{"formula": "TaNb2N3", "sg": "R32", "case": "-1% biaxial strain in the (0001) plane", "xc": "PET-MAD-S 1.6 (machine-learned potential)", "average volume per atom [Å^3/atom]": 10.7}
{"formula": "magnesium metagermanate ilmenite", "case": "under 2.5 GPa pressure", "xc": "DFT-PBE", "remark": "doubtful: the cell isn't fully relaxed", "orientationally averaged effective hole mass (harmonic average) [m_0]": 2.110}
{"formula": "Sc2InN3", "sg": "P4/mmm", "case": "uniaxially strained by +1.5% along [001]", "xc": "DFT-PBEsol", "strain energy Es [meV per atom]": 2.143, "longitudinal stress in uniaxial tension (+) or compression (−) [GPa]": 3.790}
{"formula": "cubic BaF2", "sg": "Fm-3m", "experimental value": "volume = 19.86 Å³/atom (diffraction)", "xc": "DFT-PBE", "average volume per atom [Å^3/atom]": 20.6}
{"formula": "GeSi5", "sg": "I-4m2", "case": "(001) plane strained biaxially by -2.25%, remaining dimensions unchanged", "xc": "HSE06@PBE", "calculated energy band gap [eV]": 0.96}
{"formula": "Co2Ag2AlAs", "sg": "P3m1", "case": "uniaxially strained by +4.5% along [0001]", "xc": "DFT-PBE", "unit cell dimension a [Å]": 4.004, "lattice constant c [Å]": 6.811, "calculated density [g/cm3]": 7.649, "mean nearest-neighbor separation [Å]": 2.444, "shortest Al nearest-neighbour distance [Å]": 2.314, "maximum distance from Al to its first-shell neighbors [Å]": 2.314}
{"formula": "C3Si3N8", "sg": "Pm", "xc": "PET-MAD-S 1.6 (machine-learned potential)", "average volume per atom [Å^3/atom]": 8.2}
{"formula": "LiPdGa2", "sg": "Fm-3m", "case": "under 5 GPa pressure", "xc": "DFT (LDA)", "remark": "without LO-TO splitting", "highest Γ-point phonon frequency [cm-1]": 388}
{"formula": "RuPdZn2", "sg": "Pmm2", "case": "(010) biaxial strain, ε = +1%", "xc": "DFT (LDA)", "unit cell dimension a [Å]": 2.680, "lattice parameter b [Å]": 4.100, "lattice constant c [Å]": 4.917, "calculated density [g/cm3]": 10.40, "mean nearest-neighbor separation [Å]": 2.587, "shortest Pd nearest-neighbour distance [Å]": 2.602}
{"formula": "ordered Sn0.1Si0.4Ge0.5", "sg": "I-4", "case": "uniaxially strained by -1% along [001]", "xc": "GLLB-SC", "orientationally averaged effective hole mass (harmonic average) [m_0]": 0.172}
{"formula": "FeBi2Se4", "case": "freestanding sheet", "xc": "WC", "magnetic moment [μB per atom]": 0.57}
{"formula": "MgCoF4", "sg": "Cmmm", "xc": "DFT-PBEsol", "average volume per atom [Å^3/atom]": 11.2}
{"formula": "ordered Ga0.5Al0.5P", "sg": "Cm", "case": "uniaxially strained by +2.4% along [010]", "xc": "PBEsol+D3", "effective mass of electrons [m_0]": 0.33}
{"formula": "In3Sn", "sg": "C2/m", "xc": "PET-OMAD-S (machine-learned potential)", "remark": "doubtful", "E_form [eV/atom]": 0.00}
{"formula": "Sc2ZnSi", "sg": "P4/mmm", "case": "under 3 GPa pressure", "xc": "DFT (LDA)", "average volume per atom [Å^3/atom]": 16.4}
{"formula": "CrCoO3", "sg": "R3c", "xc": "DFT-PBE", "remark": "not the ground state", "average volume per atom [Å^3/atom]": 9.3}
{"formula": "wurtzite gallium phosphide", "case": "(10-10) biaxial strain, ε = -1%", "experimental value": "unstrained GaP (F-43m): highest zone-centre phonon = 364.2 cm⁻¹ (far-infrared ellipsometry)", "xc": "DFT-PBEsol", "remark": "without LO-TO splitting", "highest Γ-point phonon frequency [cm-1]": 376}
{"formula": "ordered Sc0.75Ga0.25N", "sg": "Cmmm", "xc": "GW (G₀W₀@PBE)", "calculated smallest direct gap [eV]": 1.460}
{"formula": "hydrogen (H)", "sg": "P63/mmc", "xc": "PET-MAD-S 1.6+D3(BJ) (machine-learned potential)", "average volume per atom [Å^3/atom]": 13.2}
{"formula": "ordered In0.5Ga0.5P0.5As0.5", "sg": "Pmm2", "xc": "AM05", "calculated energy band gap [eV]": 0.32}
{"formula": "GeSiCSn", "sg": "Pmm2", "xc": "DFT-PBEsol", "unit cell dimension a [Å]": 3.145, "lattice parameter b [Å]": 4.027, "lattice constant c [Å]": 5.679, "calculated density [g/cm3]": 5.343, "mean nearest-neighbor separation [Å]": 2.106}
{"formula": "PdAuCu2Sn2", "sg": "Cmcm", "xc": "DFT-PBE", "average volume per atom [Å^3/atom]": 17.9}
{"formula": "RbLuAsI", "sg": "R3m", "xc": "DFT-PBEsol", "static dielectric constant ε0": 11.7}
{"formula": "ordered Sn0.5Ge0.5N", "sg": "R3m", "xc": "DFT-PBE", "softest optical mode frequency at q = 0 (negative if unstable) [cm-1]": 90.16, "direction-averaged optical dielectric constant": 7.813, "direction-averaged n(0)": 2.795}